DFT results

DFT (r2SCAN) run on AuTaS2 (P-6m2) finished: formation energy = -0.90 eV per atom
HSE06, of the electrons alone, at long wavelengths run on tetragonal BiOBr (P4/nmm) finished: refractive index anisotropy (Δn) = 0.492, index of refraction = 2.237; vs experimental value: BiOBr (layered BiOBr, P4/nmm): refractive index 2.2 (nanostructure, at 1550 nm, in the basal plane, spectral ellipsometry)